DFT results

Q: What does HSE give for trigonal Be3Cu5S6Se2 in P3m1?
A: The theoretical band gap is 0.00 eV.

Q: What does DFT-LDA give for tetragonal ordered W0.5Mo0.5 in P4_2/mmc?
A: The density of states within about 0.2 eV of the Fermi level is 0.498 states/eV per atom.

Task: estimate the rVV10 result for Ta2TiSnS8 in P-1.
Answer: volume 21.5 Å³ per atom

Task: estimate the MACE-MPA-0 (machine-learned potential) result for tetragonal Cu4Ti3 in I4/mmm (-1% [001] uniaxial strain).
Answer: volume 14.0 Å³ per atom
When unstrained Cu4Ti3 (I4/mmm) is measured, the volume is 13.86 Å³/atom (diffraction).

Task: estimate the DD-PBE0 result for Cs2SrGe2Se2S2 in C2/m (on the lattice of Cs2SrSn2Se2S2).
Answer: theoretical smallest direct gap 2.047 eV

Q: What does PBEsol on HSE06 bands with spin–orbit coupling give for half-Heusler lithium zinc phosphide?
A: The electron mobility at 300 K (mean over directions) is 237.9 cm²/(V s), the electron mobility at 300 K (in the strained plane, on average) is 237.9 cm²/(V s), the electron mobility at 300 K (normal to the strained plane) is 237.9 cm²/(V s), the hole mobility at 300 K (mean over directions) is 138.6 cm²/(V s), the hole mobility at 300 K (in the strained plane, on average) is 138.6 cm²/(V s) and the hole mobility at 300 K (normal to the strained plane) is 138.6 cm²/(V s).
As measured, LiZnP (F-43m) has an electron mobility of 5.7 cm²/(V s) and a hole mobility of 25 cm²/(V s) (295 K, Hall mobility, van der Pauw Hall effect).

Q: What does HISS+SOC give for cubic Be2Zn in Fd-3m?
A: The theoretical band gap is 0.00 eV.

Q: What does r²SCAN+SOC give for In6GaAs3Sb4 in Cm (at 1 GPa) (remark: doubtful: the gap is so narrow that the bands may be crossed or inverted)?
A: The theoretical smallest direct gap is 0.054 eV.

Q: What does r²SCAN give for Pt4Se3S in I-42m (remark: doubtful)?
A: The hole mass (harmonic mean over directions) is 0.632 m_e.

Q: What does r²SCAN-L give for monoclinic HfHgLaP3 in P2_1/m (in the unit cell of LaHgHfAs3)?
A: The density of states within about 0.4 eV of the Fermi level is 0.169 states/eV per atom.

Task: estimate the r²SCAN result for In4PAsSb2 in Pmm2 (-0.5% biaxial strain in the (001) plane).
Answer: longest distance from As to its first shell of neighbours 2.667 Å and strain normal to the (001) plane 0.553 %

Q: What does GGA-PBEsol give for cubic CdPtY2 in Fm-3m (remark: without LO-TO splitting)?
A: The highest zone-center phonon is 163 cm⁻¹.